First-principles data

We ran r2SCAN on Zr3Tl (Pm-3n) and found that its average volume per atom is 22.5 Å3/atom.

When CaCu2S2 (P-3m1) is calculated with r²SCAN+rVV10, the enthalpy of formation is -1.11 eV atom⁻¹.

When La3Cu4ThO12 (Im-3) is calculated with r2SCAN, the mass density is 7.96 g/cm3, the signed distance to the hull of all other phases (positive above) is 88 meV/atom, the energy of cohesion is 5.69 eV atom⁻¹ and the total DOS at the Fermi energy is 0.21 per eV per atom.

We ran r2SCAN on Ca3Si4 (P-3m1) and found that its average volume per atom is 25.3 Å3/atom.

When FeVOF5 (P21) is calculated with PBE, the magnetization M is 0.50 μB per atom.

We ran r²SCAN+rVV10 on Te8Se (C2) and found that its mass density is 6.01 g/cm3, its signed distance to the hull of all other phases (positive above) is 4 meV/atom and its energy of cohesion is 2.50 eV atom⁻¹.

When AgInS2 (Pna21) is calculated with HSE06, the calculated E_g^dir is 1.61 eV. In experiments on it, the band gap is 1.98 eV (300 K, polarized electroreflectance).

We ran r²SCAN+U on VOF2 (Cc) and found that its enthalpy of formation is -2.85 eV atom⁻¹.

We ran PBE0 on Na(ClO4)He4 (F-43m) and found that its average volume per atom is 15.9 Å3/atom.

When Cs3RbAu4 (Pm-3m) is calculated with PBE, the mass density is 5.30 g/cm3, the signed distance to the hull of all other phases (positive above) is 12 meV/atom and the energy of cohesion is 2.18 eV atom⁻¹.

We ran r2SCAN on LaTiGe3 (P63/mmc) and found that its average volume per atom is 20.4 Å3/atom.

When DyRh2Si (Cmcm) is calculated with PBE (remark: 4f moments left out), the magnetization M is 0.00 μB per atom.

We ran r²SCAN+U on Cd2FeO4 (P21/c) and found that its mass density is 6.96 g/cm3 and its signed distance to the hull of all other phases (positive above) is 48 meV/atom.

When cubic perovskite CsYbF3 (Pm-3m) is calculated with r²SCAN+rVV10, the average volume per atom is 19.0 Å3/atom.

When ZrRhAs (F-43m) is calculated with r2SCAN, the enthalpy of formation is -1.16 eV atom⁻¹.

When LiCaBi (P4/nmm) is calculated with r2SCAN, the mass density is 5.36 g/cm3, the signed distance to the hull of all other phases (positive above) is 21 meV/atom and the energy of cohesion is 2.93 eV atom⁻¹.

We ran r2SCAN on AgSnF6 (P-1) and found that its reaction energy for F2 evolution is 3.03 eV per molecule and its weight fraction released as F2 in the first step is 5.6 %.

We ran r²SCAN+rVV10 on RbAuHfTe3 (P21/m) and found that its enthalpy of formation is -0.87 eV atom⁻¹.

When inverse trirutile Cr2WO6 (double counting: following, kelvin: 600) is calculated with PBEsol+DMFT at 600 K, the relative spectral weight of the magnetic ions at the poorer edge of that gap is 28 %.

When Rb2AgBi (Cmcm) is calculated with r²SCAN+rVV10, the magnetization M is 0.00 μB per atom.

When UTaB4 (Cmmm) is calculated with PBE, the enthalpy of formation is -0.56 eV atom⁻¹.

We ran HSE06 on La2CdSe4 (I-42d) and found that its calculated band gap E_g is 1.97 eV.

When Na2ZrTe3 (C2/m) is calculated with PBE, the average volume per atom is 30.6 Å3/atom.

We ran PBE on Y3Co4B4N3 (I4/mmm) and found that its enthalpy of formation is -0.96 eV atom⁻¹.